{"formula": "Ca2MgS3", "sg": "P-3m1", "xc": "vdW-DF3-opt2", "atomic volume [Å^3/atom]": 20.9}
{"formula": "Rb2LiBi", "sg": "Cmcm", "xc": "r2SCAN+SOC", "atomic volume [Å^3/atom]": 41.6}
{"formula": "Ta5Mo2", "sg": "R-3m", "xc": "DFT-HSE06", "atomic volume [Å^3/atom]": 17.2}
{"formula": "CsRbS", "sg": "R-3m", "xc": "PET-OMAD-S (machine-learned potential)", "atomic volume [Å^3/atom]": 40.3}
{"formula": "α-tellurium dioxide", "xc": "DFT-PBEsol", "atomic volume [Å^3/atom]": 14.6, "experimental value": "volume 14.66 Å³/atom (diffraction)"}
{"formula": "Tm2In", "sg": "P6_3/mmc", "xc": "PET-OMat-S (machine-learned potential)", "atomic volume [Å^3/atom]": 27.1, "experimental value": "volume 26.58 Å³/atom (diffraction)"}
{"formula": "In3GaP4", "sg": "Amm2", "xc": "DFT-PBEsol", "atomic volume [Å^3/atom]": 25.3}
{"formula": "TiGe", "sg": "P4/mmm", "xc": "PET-OMAD-S (machine-learned potential)", "remark": "doubtful: it relaxed to a cell whose proportions differ from the given one's by over 8%", "atomic volume [Å^3/atom]": 16.8}
{"formula": "Ba4SnP", "sg": "P4/mmm", "xc": "MS2", "atomic volume [Å^3/atom]": 42.4}
{"formula": "TaReSi", "sg": "P-62m", "xc": "BEEF-vdW", "atomic volume [Å^3/atom]": 15.0}
{"formula": "W3RuCN", "sg": "C2", "xc": "DFT-PBEsol", "remark": "doubtful: it relaxed to a cell whose proportions differ from the given one's by over 8%", "atomic volume [Å^3/atom]": 11.9}
{"formula": "TaW2Mo", "sg": "Immm", "case": "under 4 GPa", "xc": "DFT-PBEsol", "atomic volume [Å^3/atom]": 15.8}
{"formula": "Ba3O2Te", "sg": "P-3m1", "xc": "DFT-PBEsol", "atomic volume [Å^3/atom]": 26.2}
{"formula": "LiMnBr4", "sg": "I-4", "xc": "DFT-r2SCAN", "atomic volume [Å^3/atom]": 31.2}
{"formula": "Al3BP3As", "sg": "Pmm2", "case": "-1.5% biaxial strain in the (001) plane", "xc": "MACE-MPA-0 (machine-learned potential)", "atomic volume [Å^3/atom]": 18.6}
{"formula": "Na3AuC4N4", "sg": "R3c", "xc": "DFT-HSE06", "atomic volume [Å^3/atom]": 16.9}
{"formula": "MgCd3SeTe3", "sg": "P3m1", "case": "uniaxially strained by +1.5% along [11-20]", "xc": "PET-MAD-S 1.6 (machine-learned potential)", "atomic volume [Å^3/atom]": 33.4}
{"formula": "Pt5Au", "sg": "P4/mmm", "xc": "optB88-vdW", "atomic volume [Å^3/atom]": 16.1}
{"formula": "AgScIrPt", "sg": "F-43m", "xc": "r2SCAN+rVV10", "atomic volume [Å^3/atom]": 16.2}
{"formula": "NiCu2", "sg": "I4/mmm", "case": "uniaxially strained by -1.6% along [110]", "xc": "DFT-PBEsol", "atomic volume [Å^3/atom]": 10.9}
{"formula": "Ga2AlN3", "sg": "I-4m2", "case": "under 10 GPa", "xc": "DFT-r2SCAN", "atomic volume [Å^3/atom]": 10.6}
{"formula": "TaNbV2C3", "sg": "R3m", "xc": "DFT-PBEsol", "atomic volume [Å^3/atom]": 10.9}
{"formula": "NiTi", "sg": "P21/m", "case": "-2% uniaxial strain along [100]", "xc": "PET-OMAD-S (machine-learned potential)", "atomic volume [Å^3/atom]": 13.2, "experimental value": "unstrained NiTi (P21/m): volume 13.69 Å³/atom (diffraction)"}
{"formula": "In3Ga2P3As2", "sg": "Imm2", "case": "(001) in-plane biaxial strain of +1%", "xc": "HISS", "atomic volume [Å^3/atom]": 24.3}
{"formula": "Zr3AlC", "sg": "Pm-3m", "xc": "DFT (LDA)", "atomic volume [Å^3/atom]": 17.7}
{"formula": "Ca2Au2PSb", "sg": "P3m1", "case": "under 2 GPa", "xc": "HSEsol+SOC", "atomic volume [Å^3/atom]": 21.7}
{"formula": "CsPdBr3", "sg": "C2/m", "case": "(100) in-plane biaxial strain of +3%", "xc": "DFT-PBEsol", "atomic volume [Å^3/atom]": 36.9}
{"formula": "ZrVC", "sg": "C2/m", "xc": "DFT-PBEsol", "atomic volume [Å^3/atom]": 13.6}
{"formula": "Al2CS", "sg": "I-42d", "xc": "DFT (LDA)", "atomic volume [Å^3/atom]": 15.0}
{"formula": "MgZn3S4", "sg": "P-43m", "xc": "MACE-MPA-0+D3(BJ) (machine-learned potential)", "atomic volume [Å^3/atom]": 20.2}
{"formula": "CuIn4AlSe8", "sg": "P-42m", "xc": "DFT-PBEsol", "atomic volume [Å^3/atom]": 26.5}
{"formula": "Rb4HCl2Br", "sg": "P2/m", "case": "uniaxially strained by -0.5% along [100]", "xc": "DFT-r2SCAN", "atomic volume [Å^3/atom]": 36.1}